Computed values

CSi (P3m1), (11-20) plane strained biaxially by +3%, remaining dimensions unchanged; HSE06 (remark: without LO-TO splitting); top zone-centre optical mode: 890 1/cm [measured: unstrained CSi (3C (zinc blende), F-43m): highest zone-centre phonon 797.5 cm⁻¹ (292 K, FTIR reflectance)]
GaNi4Sc (Cmmm); BEEF-vdW; DOS within ~0.2 eV of E_F: 0.631 states/eV per atom
PtSeTe (C2/m), +0.75% shear, axes [010] and [001]; r²SCAN+D3(BJ); calculated energy gap: 0.00 eV
Li2HfZn2In (I4/mmm); HSE06; cell volume per atom: 17.1 Å^3/atom
PSbSiZn (Cc), (001) plane strained biaxially by +1.5%, remaining dimensions unchanged; HSE06; calculated minimum direct energy gap: 1.432 eV
FeLaSi3 (Fmm2); PBEsol; cell volume per atom: 16.6 Å^3/atom
CaF6He2Sn (Fm-3m); PET-MAD-S 1.6 (machine-learned potential); bulk modulus: 55 GPa
InGa3P3As (R3m); r²SCAN; frequency of the lowest Γ-point optical mode (negative values denote imaginary frequencies): 46.17 1/cm
AsCsP2Zn4 (P4/mmm); MVS; directional harmonic mean hole mass ⟨1/m_h*⟩⁻¹: 0.402 m_0
AlGaN4Sc2 (P4/mmm); PBEsol (remark: doubtful: two programs disagree under PBEsol); low-frequency dielectric constant: 83.5
CuPb5Y (P4/mmm); PET-OMat-S (machine-learned potential); frequency of the lowest Γ-point optical mode (negative values denote imaginary frequencies): 34.07 1/cm
Al2BLaOs2 (P4/mmm); PBEsol+SOC; DOS within ~0.2 eV of E_F: 0.361 states/eV per atom
Au2Mn (Immm), constrained to the MnPt2 lattice; PBEsol+SOC; calculated energy gap: 0.00 eV
Cl6In2RbSc (R3); DD-r²SCANH; calculated energy gap: 5.14 eV
Sc6O (P-31m), at 0.5 GPa; SCAN+rVV10; cell volume per atom: 20.7 Å^3/atom
CdMgSSe (P3m1); HSE06; calculated minimum direct energy gap: 2.251 eV
MoTa2Ti (P4/mmm); N12; DOS within ~0.2 eV of E_F: 1.390 states/eV per atom; mean Fermi speed: 3.813 10⁵ m/s; elastic stiffness constant C11: 304.9 GPa; elastic stiffness constant C12: 136.4 GPa; elastic stiffness constant C13: 131.2 GPa; elastic stiffness constant C33: 265.4 GPa
AgAu2Pd2Sn (P-4m2); PET-OMat-S (machine-learned potential); E_f: -0.03 eV/atom
Cu4GeHg2S8Si (Pm), +0.5% strain applied along the [100] axis; CHGNet 0.3.0 (machine-learned potential); frequency of the lowest Γ-point optical mode (negative values denote imaginary frequencies): 20.93 1/cm
AuInTiZn (F-43m); PET-OMAD-S (machine-learned potential) (remark: without LO-TO splitting); top zone-centre optical mode: 163 1/cm
CN2Zn (I-42d); PBEsol; frequency of the lowest Γ-point optical mode (negative values denote imaginary frequencies): 56.09 1/cm
GaO4P (F-43m); TM; E_f: -2.04 eV/atom [measured: GaO4P (trigonal, P3121): formation enthalpy -1413 kJ/mol, or -2.441 eV/atom]
Ga3Rh2Ru (P4/mmm); r²SCAN; density: 10.59 g/cm³; mean nearest-neighbour (NN) spacing: 2.580 Å; length of lattice vector a: 3.006 Å; c-axis lattice parameter: 8.957 Å; average of the 8 shortest interatomic distances from the Ru site: 2.570 Å
HgS (Pmmn); r²SCAN; cell volume per atom: 28.5 Å^3/atom [measured: HgS (F-43m): volume 25.05 Å³/atom (diffraction)]
AlTeAt (P-1); LDA; cell volume per atom: 35.5 Å^3/atom
cubic Na3Sb (Fm-3m), +0.5% uniaxial strain along [001]; HSE06; density: 3.057 g/cm³; mean nearest-neighbour (NN) spacing: 3.228 Å; distance from antimony to the closest atom in its first coordination shell: 3.228 Å; maximum distance from Sb to its first-shell neighbors: 3.228 Å; mean transverse normal strain: -0.208 % [measured: unstrained Na3Sb (hexagonal, P63/mmc): density 2.67 g/cm³ (calculated from crystal structure)]
H4InNa (Cmcm); HSE06; calculated energy gap: 5.24 eV
CsK3SSe (R3m); PBEsol; maximum zone-centre vibrational frequency of the computational cell: 186.1 1/cm; formation energy referenced to the R-3m phases of Cs4SSe and K4SSe: 17.54 meV per atom
PtSbSn (Pmn21); PBEsol; DOS within ~0.2 eV of E_F: 0.320 states/eV per atom; isotropic shear modulus μ (Hill approximation): 34.45 GPa; isotropic Young's modulus in the Voigt–Reuss–Hill (VRH) scheme: 93.09 GPa; polarization-averaged intraband plasma energy: 4.773 eV; product of resistivity and electron mean free path, averaged over directions: 18.30 10⁻¹⁶ Ω m²; Poisson's ratio ν_H in the Hill approximation: 0.351
SrSn2S3 (I4/mmm); PBEsol (remark: doubtful: the gap is so narrow that the bands may be crossed or inverted); calculated energy gap: 0.09 eV
CuHfPtZn (I-4m2); HSE06; calculated energy gap: 0.00 eV
GaMg2N4P (Pmn21); r²SCAN; frequency of the lowest Γ-point optical mode (negative values denote imaginary frequencies): 156.3 1/cm; average electronic part of the relative permittivity: 4.359; directionally averaged long-wavelength refractive index: 2.088